Calculated properties

cobaltite (CoAsS), (010) surface, 11.0 Å film by hybrid DFT (HSE06) → theoretical Eg (direct) 1.105 eV
monoclinic ordered Mg0.25Zn0.75S0.875Se0.125 (No. 6), P_S defect (site 1 of 7), 1 in 14 by DSH → theoretical occupied-unoccupied gap 0.000 eV
orthorhombic platinum palladium boride Pt2PdB (No. 63), (100) surface, 5.1 Å film by r²SCAN+SOC → density of states N(E) averaged over approximately EF ± 0.2 eV 0.512 states/eV per atom
hexagonal BaBrI (No. 189) by r²SCAN-L → harmonic mean of the directional hole effective masses 0.981 m0
4Hb-TaSe2, Cu_Ta defect (site 2 of 2), 1 in 12 by HSE06+D3(BJ) → substitution energy E_sub 4.00 eV
monoclinic Fe-Ni-Cu compound Fe3Ni2Cu (No. 5) by DFT (PBEsol) → magnetic moment 1.47 μB/atom
Pd5AuSb (P4/mmm) by SevenNet-l3i5 (machine-learned potential) → cell volume per atom 17.7 Å³ per atom
hexagonal W-Ni compound WNi2 (No. 191), neutral W_Ni defect, 36-atom cell by DFT (r2SCAN) (remark: doubtful) → density of states N(E) averaged over approximately EF ± 0.4 eV 0.779 states/eV per atom
tetragonal Sc-Rh-Co compound Sc3RhCo2 (No. 123) by DFT (r2SCAN) → magnetic moment 0.09 μB/atom
orthorhombic lanthanum yttrium nickel germanide LaYNi2Ge4 (No. 38) by SevenNet-0 (machine-learned potential) (remark: without LO-TO splitting) → maximum zone-center phonon frequency (no LO-TO splitting) 288 cm-1
orthorhombic titanium ruthenium silicide TiRuSi (No. 62), (010) surface, 7.9 Å film by DFT (r2SCAN) → workfunction 4.61 eV
CrIn2Se4 (Imma) by DFT (PBEsol) → density of states N(E) averaged over approximately EF ± 0.4 eV 0.313 states/eV per atom, electron spin polarization in an energy window around EF -1.56 %, highest spin magnetic moment among all atomic sites 3.039 μB
orthorhombic InGaBSb3 (No. 44) by hybrid DFT (HSE06) (remark: doubtful: it includes the strain energy of another functional's geometry) → formation enthalpy 0.15 eV per atom
rhombohedral TlO3Br (No. 160) by DFT (r2SCAN) (remark: doubtful) → harmonic mean of the directional hole effective masses 1.322 m0
FeAsO4 (P-1), neutral O vacancy (site 2 of 4), 36-atom cell by vdW-DF2 → total spin moment per cell 0.001 μB, highest spin magnetic moment among all atomic sites 3.886 μB
tetragonal Nb-Mo compound NbMo4 (No. 87), Zr_Nb defect, 1 in 5 by MS0 (remark: doubtful: it includes the strain energy of another functional's geometry) → substitution energy E_sub 0.34 eV
orthorhombic potassium palladium hydride KPdH (No. 63), (100) surface, 13.6 Å film by r²SCAN+SOC → ionization potential 3.16 eV
hexagonal Ti-Co-Ga compound Ti2CoGa3 (No. 194), (10-10) surface, 4.3 Å film by DFT (LDA) → workfunction 3.78 eV
hexagonal strontium aluminum arsenide SrAl2As2 (No. 194), (11-20) surface, 8.0 Å film by hybrid DFT (HSE06) → E_vac − E_CBM 3.00 eV
tetragonal Ba-Ag-Sn compound BaAg2Sn2 (No. 139), (100) surface, 7.2 Å film by MS-B86bl → density of states N(E) averaged over approximately EF ± 0.2 eV 0.623 states/eV per atom
monoclinic SrMg5Te5Se (No. 8) by hybrid DFT (HSE06) → theoretical bandgap energy 1.60 eV
rhombohedral copper platinum fluoride CuPtF6 (No. 148) by DFT (r2SCAN) → cell volume per atom 12.1 Å³ per atom [experiment: CuPtF6 (P-1): volume = 12.28 Å³/atom (diffraction)]
rhombohedral magnesium iron carbide MgFe3C (No. 166) by DFT (PBEsol) → density of states N(E) averaged over approximately EF ± 0.4 eV 0.845 states/eV per atom, electron spin polarization in an energy window around EF -50.43 %, highest spin magnetic moment among all atomic sites 1.380 μB
tetragonal silver copper titanium sulfide Ag2Cu2TiS4 (No. 121), Sb_S defect, 1 in 16 by N12 (remark: doubtful) → total spin moment per cell 0.337 μB, highest spin magnetic moment among all atomic sites 0.044 μB
orthorhombic ordered In0.25Al0.75As (No. 25), Sn_Al defect (site 2 of 2), 1 in 12 by hybrid DFT (HSE06) → theoretical widest band gap in the vicinity of the Fermi level 1.514 eV, theoretical occupied-unoccupied gap 0.000 eV
monoclinic molybdenum indium oxide MoInO4 (No. 14) by DFT (LDA) (remark: doubtful: it includes the strain energy of another functional's geometry) → formation enthalpy -2.09 eV per atom
trigonal calcium silver selenide CaAg2Se2 (No. 164) by PET-OMat-S (machine-learned potential) → incompressibility 51 GPa
rhombohedral Co-Cu compound Co3Cu (No. 166), (11-20) surface, 6.1 Å film by DFT (r2SCAN) → surface energy per unit area 2.38 J/m²
Ni2AuSn4 (R-3m), (10-11) surface, 10.9 Å film by DFT (r2SCAN) → surface energy per unit area 0.80 J/m²
Pd2Sn4Sb (R-3m), neutral Sn vacancy (4-fold site), 28-atom cell by DFT (r2SCAN) → density of states N(E) averaged over approximately EF ± 0.4 eV 0.432 states/eV per atom
Ba2Ag2CoO2Se2 (I4/mmm) by PBEsol+DMFT → long-time d-shell moment in the paramagnet (maximum over sites) 2.887 μB, largest instantaneous d-shell moment m_inst 2.916 μB
rhombohedral Ti-Ta-Mo compound Ti2TaMo2 (No. 166), (0001) surface, 4.6 Å film by hybrid DFT (HSE06) → density of states N(E) averaged over approximately EF ± 0.2 eV 0.779 states/eV per atom